We ran r²SCAN on La₂Pd₆AlB (space group R3̄m) and found that its ε″ (interband, 0.5 eV) is 50, its ε″ (interband, 0.75 eV) is 49, its ε″ (interband, 1 eV) is 38, its ε″ (interband, 1.25 eV) is 24, its ε″ (interband, 1.5 eV) is 18 and its ε″ (interband, 2 eV) is 15.

We ran r²SCAN on HfPtAl2 (space group Cmcm) and found that its size of the Al NMR quadrupolar coupling CQ is 4.01 MHz and its highest pure quadrupole resonance frequency of aluminum is 1.20 MHz.

We ran r²SCAN on NiRu2Al3 (space group Cmmm) and found that its modulus of rigidity is 127 GPa, its modulus of elasticity is 317 GPa, its Poisson's ratio is 0.24, its density is 7.40 g/cm^3, its incompressibility K is 205 GPa and its universal anisotropy index A^U is 0.02.

We ran r²SCAN on sabinaite (Na₄Zr₂TiO₄(CO₃)₄) and found that its mean atomic volume is 11 Å³ per atom. Experimentally, it has a volume of 11.19 Å³/atom (diffraction).

We ran r2SCAN shifted to the HSE06 gap on Na2Li2TiS4 (space group I-42m) and found that its no(589 nm) is 2.05 and its RI at 589 nm (along c) is 2.00.

When CoZn₃ (space group I4/mmm) is calculated with r²SCAN, the magnetic moment is 0.0 μB per atom.

When TaNiIr (space group Cmcm) is calculated with r²SCAN, the average interband dielectric loss factor ε″ over the 800–2500 nm band is 39.

When Rh₂MnIn (space group Fm3̄m) is calculated with r²SCAN, the bulk modulus B is 174 GPa.

When C₂₀H₁₈Cr (space group P2₁/c) is calculated with r2SCAN+rVV10, the electron effective mass for density of states calculations is 12 m_0, the Nc at 300 K is 1.1e+21 per cm³, the separation between the lowest conduction band and the next one of the same spin is 0.22 eV, the density of states effective mass of holes is 14 m_0, the VB effective density of states at 300 K is 1.4e+21 per cm³ and the spacing between the uppermost valence band and the next one of like spin is 1.56 eV.

When IrPdGe₂ (space group Pmn2₁) is calculated with r²SCAN, the shortest Pd–Ge distance is 2.44 angstrom and the shortest Ir–Ge distance is 2.49 angstrom.

When Cu₂FeO₄ (space group Imma) is calculated with r2SCAN+U, the elastic modulus c11 is 288 GPa, the elastic modulus c12 is 139 GPa, the elastic modulus c13 is 147 GPa, the elastic modulus c22 is 311 GPa, the elastic modulus c23 is 131 GPa and the elastic modulus c33 is 190 GPa.

When Ba₇RhAu₄ (space group Cm) is calculated with r²SCAN, the ρλ product along the least favorable axis is 47.3 ×10⁻¹⁶ Ω m².

We ran r²SCAN on PaPu₄O₁₀ (space group I4/m) and found that its Pa magnetic moment is 0.08 μB and its Pu magnetic moment is 3.84 μB.

When ScPdAuAl (space group F4̄3m) is calculated with r²SCAN, the C_abs/V of a small sphere in water (400–700 nm) is 28 μm²/μm³ and the C_abs/V of a small sphere in water (700–1350 nm) is 4.0 μm²/μm³.

We ran r2SCAN+U on FeCrV4O12 (space group C2) and found that its electron effective mass along a direction 4° from [100] is 2.3 m_0, its electron m* (∥ b) is 3.0 m_0 and its electron effective mass in a direction tilted 4 degrees from the perpendicular to the ab plane is 26 m_0.

We ran r²SCAN on Sr₂Au₆Al₃ (space group R3̄c) and found that its DOS at the Fermi level (SOC included) is 0.38 per eV per atom.

We ran r2SCAN+rVV10 on La2Co (space group C2/m) and found that its principal EFG component Vzz at the Co site is -8.92 ×10²¹ V/m², its quadrupole asymmetry parameter for cobalt is 0.08, its size of the Co NMR quadrupolar coupling CQ is 90.6 MHz and its highest pure quadrupole resonance frequency of cobalt is 19.4 MHz.

When Ga₂Te₅ (space group Cmc2₁) is calculated with r2SCAN+rVV10, the density of states effective mass of holes is 3.0 m_0, the VB effective density of states at 300 K is 1.3e+20 per cm³ and the energy offset between the first and second valence bands is 0.00 eV.

When La5Si3 (space group P63/mcm) is calculated with r²SCAN, the magnetic moment is 0.3 μB per atom.

We ran r²SCAN on BaMg₆Sn₂ (space group P4/mmm) and found that its elastic modulus c11 is 78.5 GPa, its elastic modulus c12 is 12.1 GPa, its elastic modulus c13 is 30.3 GPa, its elastic modulus c33 is 55.5 GPa, its elastic modulus c44 is 31.3 GPa and its elastic modulus c66 is 26.2 GPa.

When ScZr₅ (space group Amm2) is calculated with r²SCAN, the principal EFG component Vzz at the Sc site is 1.66 ×10²¹ V/m², the quadrupole asymmetry parameter for scandium is 0.90, the size of the Sc NMR quadrupolar coupling CQ is 8.81 MHz and the highest pure quadrupole resonance frequency of scandium is 1.73 MHz.

When orthorhombic Gd₂Mo₃O₁₂ is calculated with r²SCAN, the formation energy is -2.7 eV per atom.

When CaLa4Cu6S10 (space group P-1) is calculated with r²SCAN, the CBM effective mass is 1.50 m_0.

We ran r2SCAN+rVV10 shifted to the HSE06 gap on SnClF₃ (space group R3̄) and found that its no(589 nm) is 1.54 and its RI at 589 nm (along c) is 1.72.

We ran r²SCAN on Co2Ni6Ir (space group C2/m) and found that its bulk modulus B is 228 GPa.

We ran r²SCAN on Pd₅Se₄ (space group P2₁/c) and found that its occupation n_4d per Pd atom is 9.1, its Pd 4d-band center vs. EF (occupied states) is -3.07 eV, its occupation n_4p per Se atom is 4.3 and its Se 4p-band center vs. EF (occupied states) is -3.89 eV.

When La₆Sn₂CN (space group Fm3̄m) is calculated with r²SCAN, the ε″ (interband, 3 eV) is 11 and the ε″ (interband, 5 eV) is 10.

When Ti₅C₄O (space group R3̄m) is calculated with r²SCAN, the modulus of rigidity is 170 GPa, the modulus of elasticity is 416 GPa, the Poisson's ratio is 0.22, the density is 4.99 g/cm^3, the incompressibility K is 248 GPa and the universal anisotropy index A^U is 0.04.

We ran HSE06 on RhZr₆Br₁₅ (space group Im3̄m) and found that its calculated E_gap is 1.6 eV.

We ran r2SCAN+U on Li₂CuW₂O₈ (space group P1̄) and found that its site-averaged Cu spin moment (incl. induced contributions) is 1 μB.

We ran r2SCAN+rVV10 on SiBr₄ (space group P2₁/c) and found that its electron effective mass for density of states calculations is 0.85 m_0, its Nc at 300 K is 2e+19 per cm³, its energy distance from the lowest conduction band to the next is 0.11 eV, its hole mass is 4.7 m_0, its density of states effective mass of holes is 5.1 m_0 and its VB effective density of states at 300 K is 2.9e+20 per cm³.

When Ba₃GaSb₃ (space group Cmce) is calculated with r2SCAN+rVV10, the energy offset between the first and second valence bands is 0.01 eV.